Task: estimate the PBE result for SnSi7C8 (P3m1) (+3% uniaxial strain along [11-20], other dimensions held).
Answer: calculated smallest valence-to-conduction band gap at the same k-point 2.299 eV

Q: What does r2SCAN give for YH2Cl (P6/mmm)?
A: The calculated smallest valence-to-conduction band gap at the same k-point is 1.614 eV.

Q: What does GW (G₀W₀@PBE) give for ordered Mg0.25Zn0.75O (P3m1) (under biaxial strain of +2% in the (0001) plane)?
A: The calculated smallest valence-to-conduction band gap at the same k-point is 2.627 eV.
As measured, Mg0.25Zn0.75O (alloy, P63mc) has a band gap of 3.83 eV (film, optical absorption).

Q: What does PBE0@PBE give for MgS (P63mc)?
A: The calculated smallest valence-to-conduction band gap at the same k-point is 5.195 eV.

Q: What does HSE06@PBE give for KBiHf2O6 (Amm2)?
A: The calculated smallest valence-to-conduction band gap at the same k-point is 5.410 eV.

Task: estimate the HSE06@PBE result for Hf2ZrSnO8 (I-42m).
Answer: calculated smallest valence-to-conduction band gap at the same k-point 5.622 eV

Task: estimate the HSE06@PBE result for PbGe3S4 (Pm).
Answer: calculated smallest valence-to-conduction band gap at the same k-point 1.838 eV

Q: What does PBE give for Ga2Al2SiO8 (C2/m) (under biaxial strain of -1.6% in the (001) plane)?
A: The calculated smallest valence-to-conduction band gap at the same k-point is 3.407 eV.